The (11-20) surface of InGa2PAs2 [P3m1] (10.3 Å film) was studied in RPBE, where its IP equals 4.92 eV.
Within PBE+D3(BJ), monoclinic Sn<sub>2</sub>SiGe<sub>3</sub> (0 1 0) [Cm] (6.3 Å film with H-terminated surfaces) is found to have an IP of 4.75 eV.
Within DFT-LDA, a sheet of 4H-tin(IV) sulfide (2-layer-thick film) is found to have an IP of 6.78 eV. Experimentally, SnS2 (P-3m1) has an ionisation energy of 6.44 eV (single crystal, 300 K, slight surface contamination, possible band bending, XPS).
A sheet of BiSbTe<sub>3</sub> was studied in SCAN, where its IP equals 5.35 eV.
Within r2SCAN meta-GGA, trigonal Al<sub>5</sub>InN<sub>6</sub> (10-10) [P31m] (14.4 Å thin film) is found to have an IP of 6.25 eV.
A sheet of orthorhombic antimony triselenide [Pnma] (2-layer-thick film) was studied in DFT-LDA, where its IP equals 5.27 eV. Experimentally, Sb2Se3 (orthorhombic, Pbnm setting, Pnma) has an ionisation energy of 5.13 eV ((100) face, XPS valence band edge and secondary electron cut-off).
Within DFT-LDA, the (10-10) surface of wurtzite MgO [P63mc] (8.6 Å film) is found to have an IP of 5.77 eV. Experiment gives MgO (Fm-3m) an ionisation energy of 9.1 eV (UPS).
A sheet of 1T-tin(IV) selenide [P-3m1] (4-layer-thick film) was studied in PBE+rVV10L, where its IP equals 5.88 eV.
monoclinic Ga<sub>3</sub>AlAs<sub>2</sub>P<sub>2</sub> (0 1 0) [Cm] (7.9 Å thin film) was studied in r2SCAN+D3(BJ)-ATM, where its IP equals 5.50 eV.
Within DFT (PBE), chalcopyrite copper indium sulfide (1 1 0) [I-42d] (5.9 Å thin film) is found to have an IP of 5.22 eV. Measurements on CuInS2 (I-42d) find an ionisation energy of 5.05 eV.
A sheet of HfZr3Se8 [P-3m1] (1 layer) was studied in PBE+D3(BJ), where its IP equals 5.51 eV.
Within DFT-LDA, rhombohedral In<sub>2</sub>Al<sub>3</sub>Sb<sub>5</sub> (11-20) [R3m] (8.9 Å thin film) is found to have an IP of 4.94 eV.
A sheet of ZrPtS2Se2 [Pm] (1 layer) was studied in HSE06@PBE (remark: doubtful), where its IP equals 6.23 eV.
Within HSE06 hybrid DFT, rock-salt cesium fluoride (1 1 0) (8.5 Å thin film) is found to have an IP of 6.54 eV.
orthorhombic thallium lead iodide (1 1 0) [Cmcm] (17.5 Å thin film) was studied in HSE03, where its IP equals 6.38 eV.
A sheet of Ge<sub>2</sub>TeSe was studied in revPBE, where its IP equals 4.24 eV.
Within rev-vdW-DF2, a sheet of orthorhombic germanium monosulfide [Pnma] (2-layer-thick film) is found to have an IP of 5.11 eV. Experiment gives GeS (orthorhombic (GeS-type, Pnma)) an ionisation energy of 5.7 eV (photoemission).
A sheet of In2SeS [R3m] (3 layers) was studied in PBE+D3(BJ) (remark: doubtful), where its IP equals 5.47 eV.
Within HSE06@PBE, rhombohedral Li<sub>2</sub>HCl (11-20) [R-3m] (8.3 Å thin film) is found to have an IP of 6.02 eV.
Within DFT (PBE), the (11-20) surface of CdHfO3 [R3c] (5.5 Å film) is found to have an IP of 5.94 eV.
A sheet of rhombohedral InGaSe<sub>2</sub> [R3m] (3-layer-thick film) was studied in DFT (PBEsol) (remark: doubtful), where its IP equals 5.67 eV.
Within r2SCAN meta-GGA, 2H-silicon carbide (10-10) [P6<sub>3</sub>mc] (13.3 Å film with H-terminated surfaces) is found to have an IP of 5.11 eV.
rhombohedral ZnSnCTe (11-20) [R3m] (3.8 Å thin film) was studied in DFT (PBEsol), where its IP equals 5.11 eV.
The (1 1 0) face of orthorhombic tridymite (silicon dioxide) [C222<sub>1</sub>] (8.8 Å thin film) was studied in DFT (PBEsol), where its IP equals 7.19 eV. In experiments on SiO2 (amorphous), the ionisation energy is 9.4 eV.
Within r2SCAN+rVV10, a sheet of monoclinic Pt<sub>2</sub>SSe<sub>3</sub> [Pm] (1 ML) (remark: doubtful) is found to have an IP of 5.95 eV.
Within PBEsol+D3(BJ)+SOC, a sheet of beta-gallium(II) selenide (4-layer-thick film) is found to have an IP of 5.22 eV. In the lab, GaSe (phase not stated) shows an ionisation energy of 5.4 eV.
A sheet of AlGaTeSe was studied in vdW-DF2 (remark: doubtful), where its IP equals 5.09 eV.
Neutral antisite antimony on the bismuth sublattice in a sheet of BiSbSeTe<sub>2</sub> (supercell size: 35 atoms) was studied in SCAN, where its IP equals 5.35 eV.
trigonal Ga<sub>2</sub>PAs (11-20) [P3m1] (5.9 Å thin film) was studied in PBE0@PBE, where its IP equals 6.20 eV.
A sheet of orthorhombic AlGa<sub>2</sub>N<sub>3</sub> [Fmm2] (3-layer-thick film) was studied in PBEsol0, where its IP equals 6.69 eV.
Within DFT-LDA, the (010) surface of SnSi5 [Imm2] (11.9 Å film, hydrogen-capped) is found to have an IP of 4.40 eV.
rhombohedral ScAlN<sub>2</sub> (11-20) [R-3m] (6.1 Å thin film) was studied in DFT-LDA, where its IP equals 4.12 eV.